Simulation summary

[GGA-PBEsol] wurtzite boron monophosphide: Tr(κ_L)/3 at room temperature = 433.3 W m⁻¹ K⁻¹, κ_L (⊥ c, 300 K) = 460.7 W m⁻¹ K⁻¹, c-axis lattice thermal conductivity at room temperature = 378.5 W m⁻¹ K⁻¹, average lattice thermal conductivity of the isotopically pure crystal at room temperature = 472.7 W m⁻¹ K⁻¹; vs experimental value: BP (F-43m): thermal conductivity 350 W/(m K) (300 K), thermal conductivity 540 W/(m K), thermal conductivity 490 W/(m K) (295 K, time-domain thermoreflectance)
[r²SCAN] Sr2MnPbTe4 (P2/m): enthalpy of formation = -1.21 eV/atom
[DSH] Ruddlesden-Popper Sr2TiO4 (I4/mmm), +1.5% shear strain between [001] and [110]: calculated band gap = 4.69 eV; vs experimental value: unstrained Sr2TiO4 (I4/mmm): band gap 3.25 eV (powder, photoelectrochemical photocurrent spectrum)
[r²SCAN] TiRh₂Ga (P4/mmm): V/N = 14.1 Å^3/atom
[r²SCAN] TiIrRhGa (I4̄m2): electronic density of states near the Fermi level (within about 0.2 eV) = 0.254 states/eV per atom, Fermi velocity averaged over the Fermi surface = 6.947 10⁵ m/s, Drude ħω_p (rms average over x, y and z) = 4.856 eV, intraband plasma frequency ω_p (E ∥ ab) = 1.794 eV, Drude ħω_p (c-axis component) = 8.018 eV, ⟨ρλ⟩ (orientational average) = 15.01 10⁻¹⁶ Ω m²
[GGA-PBEsol] Ru₃Zn (Pmmm): enthalpy of formation = 0.12 eV/atom
[GGA-PBEsol] AuCrO₂ (R3̄m), keeping the AuNiO₂ lattice (remark: without LO-TO splitting): ω_max(Γ) = 662 cm⁻¹
[GGA-PBEsol] Rh₃As₂ (P3̄m1): min. optical phonon freq. at Γ (imag. as negative) = 88.45 cm⁻¹